Experimentally, As2S3 (P21/c) has a volume of 23.14 Å³/atom (diffraction). orpiment (As2S3) (P21/c) was studied in revPBE (remark: it relaxed far from the starting structure), where its cell volume per atom equals 41.0 Å^3/atom.
Experimentally, NbO2 (I41/a) has a formation enthalpy of -796.22 kJ/mol (α, 298 K). Within GGA-PBEsol, α-NbO2 (I41/a) is found to have a formation energy per atom of -2.61 eV/atom.
LiMgVO₄ (Cmcm) was studied in revPBE, where its formation energy per atom equals -2.40 eV/atom.
Measurements on MnB (Pnma) find a = 5.56, b = 2.977, c = 4.145 Å (diffraction, on the paper's own axes). FeB-type manganese monoboride was studied in PBE0, where its a equals 5.838 Å, its cell length b equals 2.946 Å and its unit-cell edge length c equals 4.278 Å.
Within r²SCAN, Cr₇C₃ (heptachromium tricarbide) (Pnma) (remark: in its own antiferromagnetic order) is found to have a magnetic moment of 0.00 μ_B/atom.
When Cs (Im-3m) is measured, the C44 is 1.48 GPa (bcc, single crystal, 78 K). bcc cesium was studied in r2SCAN+rVV10, where its elastic constant C33 equals 2.4 GPa, its elastic constant C44 equals 1.3 GPa and its elastic constant C66 equals 1.3 GPa.
When CaFeSi2O6 (C2/c) is measured, the bulk modulus is 120 GPa (hedenbergite, single crystal, 298 K, adiabatic). Within B3LYP, CaFeSi2O6 (C2/c) is found to have a B_0 of 97 GPa.
Measurements on BiMnO3 (C2/c) find a saturation moment per atom of 0.72 μB (monoclinic perovskite). monoclinic perovskite bismuth manganite (C2/c) was studied in BLYP (remark: in its own antiferromagnetic order), where its magnetic moment equals 0.00 μ_B/atom.
Within SCAN, VCl₃ (vanadium(III) chloride) (R3̄) (remark: in its own antiferromagnetic order) is found to have a magnetic moment of 0.00 μ_B/atom.
Within rVV10, Pb2O3 (P21/c) is found to have a calculated E_gap of 0.96 eV.
In the lab, PtAl (P213) shows a = 4.864 Å (cubic chiral B20 (FeSi type), 300 K, powder XRD). Within r²SCAN, FeSi-type PtAl is found to have an a of 4.879 Å.
In experiments on AlOCl (Pmmn), a = 3.61, b = 3.62, c = 7.67 Å (diffraction, on the paper's own axes). AlOCl (aluminum oxychloride) (Pmmn) was studied in BLYP (remark: it relaxed far from the starting structure), where its a equals 3.213 Å, its cell length b equals 3.666 Å and its unit-cell edge length c equals 12.825 Å.
In the lab, Li2CdGeS4 (Pmn21) shows an optical gap of 3.1 eV (at an unstated temperature, by diffuse reflectance). wurtzite-stannite Li₂CdGeS₄ (using the r²SCAN-relaxed structure) was studied in DD-r2SCANH with spin-orbit coupling, where its calculated E_gap equals 4.21 eV.
Within BLYP, rhombohedral titanium trifluoride is found to have a Ti spin moment of 0.73 μ_B.
As measured, NaI (Fm-3m) has a bulk modulus of 15.1 GPa (rocksalt, 293 K). NaCl-type sodium iodide was studied in HSE, where its B_0 equals 16 GPa.
When I (Cmce) is measured, the band gap is 1.3 eV. orthorhombic iodine (Cmce) was studied in PBE0, where its calculated E_g^dir equals 2.81 eV.
When KCl (Fm-3m) is measured, the static permittivity is 4.75 (298 K). rock-salt KCl (Fm-3m) was studied in HSE, where its static dielectric constant κ equals 5.2.
In the lab, GeSe (Pnma) shows a volume of 22.91 Å³/atom (diffraction). Within GGA-PBEsol, alpha-germanium selenide (Pnma) is found to have a cell volume per atom of 22.0 Å^3/atom.
Within HSE, hexagonal Mn3Ge (P63/mmc) is found to have a cell volume per atom of 16.3 Å^3/atom.
Experimentally, CeAl2 (Fd-3m) has a formation enthalpy of -42 kcal/mol (298 K). CeAl₂ (cerium dialuminide) (Fd3̄m) was studied in HSEsol, where its formation energy per atom equals -0.61 eV/atom.
Ga4SnS7 (Pc) was studied in r2SCAN+D3, where its formation energy per atom equals -0.78 eV/atom.
Measurements on Ni2MnGa (Fm-3m) find an ordered moment of 0.24 μB (L2_1, for Ni, extrapolated to 0 K, polarised neutron scattering) and an ordered moment of 2.27 μB (for Mn, 230 K, Mn on Mn site). Within rev-vdW-DF2, Ni₂MnGa (Fm3̄m) is found to have a Ni spin moment of 0.36 μ_B and a Mn spin moment of 3.27 μ_B.
Experimentally, ThOS (P4/nmm) has an optical gap of 2.22 eV (at an unstated temperature, by optical absorption, on a single crystal). ThOS (thorium oxysulfide) (P4/nmm) (using the r²SCAN-relaxed structure) was studied in TASK, where its calculated E_g^dir equals 2.11 eV.
In the lab, SnS (Pnma) shows a volume of 24.19 Å³/atom (diffraction). Within r²SCAN, α-tin monosulfide is found to have a cell volume per atom of 25.5 Å^3/atom.
When Mn2P2O7 (C2/m) is measured, the refractive index is 1.695 (at 589 nm). Within HSE, thortveitite-type manganese pyrophosphate (C2/m) (r2SCAN+rVV10 optimized structure) (remark: on the structure from r²SCAN+rVV10, of the electrons alone, at long wavelengths) is found to have a real part of the refractive index of 1.71 and a refractive index anisotropy (Δn) of 0.0273.
ZnCr2O4 (Fd-3m) was studied in revPBE, where its elastic constant C33 equals 238 GPa, its elastic constant C44 equals 74.8 GPa and its elastic constant C66 equals 74.8 GPa.
Experimentally, AgPd(IO3)3 (P-1) has a volume of 15.61 Å³/atom (173 K, diffraction). Within r2SCANh, AgPd(IO₃)₃ (P1̄) is found to have a cell volume per atom of 15.7 Å^3/atom.
chalcopyrite copper gallium telluride was studied in HSEsol, where its elastic constant C33 equals 83.2 GPa, its elastic constant C44 equals 38.4 GPa and its elastic constant C66 equals 38.3 GPa.
K₂CuIn₃Se₆ (C2/c) was studied in RPBE (remark: it relaxed far from the starting structure), where its calculated E_g^dir equals 0.68 eV.
Ti2Ag (I4/mmm) was studied in r2SCAN+rVV10, where its cell volume per atom equals 16.9 Å^3/atom.
Within BEEF-vdW, Ba₂In₂Se₅ (Pbca) is found to have a calculated E_gap of 1.40 eV.
As measured, NbB (Cmcm) has a volume of 11.39 Å³/atom (diffraction). CrB-type niobium monoboride was studied in optB88-vdW, where its cell volume per atom equals 11.5 Å^3/atom.